{"compound": "GaAuZr2", "space_group": "Cmmm", "method": "HSE03", "remark": "without LO-TO splitting", "top zone-centre optical mode [cm-1]": 232}
{"compound": "AuLaO3", "space_group": "Ama2", "method": "SevenNet-l3i5 (machine-learned potential)", "bulk modulus K [GPa]": 96}
{"compound": "Au3Cu2Ca", "space_group": "P6/mmm", "method": "r2SCAN meta-GGA", "D_calc [g/cm³]": 11.39, "mean nearest-neighbour (NN) spacing [Å]": 2.716, "cell length a [Å]": 5.550, "cell length c [Å]": 4.143, "Au-site bond length averaged over the 8 nearest neighbours [Å]": 2.697}
{"compound": "Pt3Mg5", "space_group": "Cmmm", "method": "HSE06 hybrid DFT", "remark": "doubtful: it relaxed to a cell whose proportions differ from the given one's by over 8%", "V/N [Å3/atom]": 17}
{"compound": "CoAuCu", "space_group": "P3m1", "system": "+3% biaxial strain in the (11-20) plane", "method": "HSE06 hybrid DFT", "magnetic moment [μB per atom]": 0.8}
{"compound": "Tl2Sc2SSe3", "space_group": "P3m1", "method": "PET-OMAD-S (machine-learned potential)", "frequency of the lowest Γ-point optical mode (negative values denote imaginary frequencies) [cm-1]": 34.88}
{"compound": "SnInCu", "space_group": "P6_3mc", "method": "DFT-LDA", "near-Fermi-level density of states (DOS, window half-width ≈ 0.2 eV) [states/eV per atom]": 0.414}
{"compound": "TiPS", "space_group": "P4/nmm", "method": "HISS", "near-Fermi-level density of states (DOS, window half-width ≈ 0.2 eV) [states/eV per atom]": 0.301}
{"compound": "Al2NP", "space_group": "P-4m2", "system": "-1.6% uniaxial strain along [100]", "method": "DFT-LDA", "theoretical band-gap energy [eV]": 0.0}
{"compound": "OsNbAs", "space_group": "F-43m", "method": "MACE-MPA-0 (machine-learned potential)", "frequency of the lowest Γ-point optical mode (negative values denote imaginary frequencies) [cm-1]": 151.5}
{"compound": "Ga5Zn3", "space_group": "R-3m", "method": "M11-L", "theoretical band-gap energy [eV]": 0.0}
{"compound": "Sc3Y2N5", "space_group": "R3m", "method": "DFT (PBEsol)", "remark": "without LO-TO splitting", "top zone-centre optical mode [cm-1]": 681}
{"compound": "BaZnO2 (barium zinc oxide)", "space_group": "P3_121", "system": "[0001] axis strained uniaxially by -1.2%", "method": "r2SCAN meta-GGA", "frequency of the lowest Γ-point optical mode (negative values denote imaginary frequencies) [cm-1]": 77.58, "relative permittivity εr (electronic contribution, averaged over directions)": 3.872, "n_avg (long-wavelength limit, mean over directions)": 1.968, "birefringence n∥ − n⊥ relative to the optic axis": 0.009}
{"compound": "CaPbF6 (calcium hexafluoroplumbate(IV))", "space_group": "Fm-3m", "system": "at 4 gigapascals", "method": "SG4", "V/N [Å3/atom]": 19}
{"compound": "C49 zirconium disilicide", "method": "HSE06 hybrid DFT", "V/N [Å3/atom]": 17, "measured": "volume 16.79 Å³/atom (diffraction)"}
{"compound": "h-BN-type magnesium monoxide", "system": "(11-20) biaxial strain, ε = -1.5%", "method": "PBEsol on HSE06 bands+SOC", "spherically averaged electron mobility μn (300 K) [cm²/(V s)]": 316.2, "mean electron mobility in the plane of strain at room temperature [cm²/(V s)]": 309.2, "cross-plane electron mobility (normal to the strained plane, 300 K) [cm²/(V s)]": 330.2, "measured": "unstrained MgO (Fm-3m): electron mobility 10 cm²/(V s)"}
{"compound": "In4Sb3P", "space_group": "Cm", "method": "AM05", "remark": "doubtful: it includes the strain energy of another functional's geometry", "mixing energy relative to InSb and InP in the P63mc structure [meV per atom]": 37.98}
{"compound": "HfSnF6", "space_group": "Fm-3m", "method": "TASK", "electron effective mass [m₀]": 1.09}
{"compound": "RhIr3Cr4", "space_group": "I4/mmm", "method": "RPA@r²SCAN", "formation energy per atom [eV atom⁻¹]": -0.2}
{"compound": "TaZrSi", "space_group": "I4/mmm", "system": "+4.5% shear, axes [001] and [100]", "method": "HSE12", "near-Fermi-level density of states (DOS, window half-width ≈ 0.2 eV) [states/eV per atom]": 0.304, "strain energy Es [meV per atom]": 11.70, "stress in shear [GPa]": 4.613}
{"compound": "SnSiGe2", "space_group": "P-4m2", "system": "at 1 gigapascals", "method": "DFT-LDA", "theoretical band-gap energy [eV]": 0.0}
{"compound": "stannite Cu2CdSnSe4", "space_group": "I-42m", "system": "-3.6% biaxial strain in the (100) plane", "method": "CHGNet 0.3.0 (machine-learned potential)", "remark": "without LO-TO splitting", "top zone-centre optical mode [cm-1]": 167}
{"compound": "CuNaC2", "space_group": "P4/mmm", "system": "(110) biaxial strain, ε = +2%", "method": "HSE06 hybrid DFT", "theoretical min. direct gap [eV]": 2.317}
{"compound": "VTaNb", "space_group": "Imma", "system": "+4.5% shear, axes [100] and [001]", "method": "HSE06 hybrid DFT", "frequency of the lowest Γ-point optical mode (negative values denote imaginary frequencies) [cm-1]": 98.91}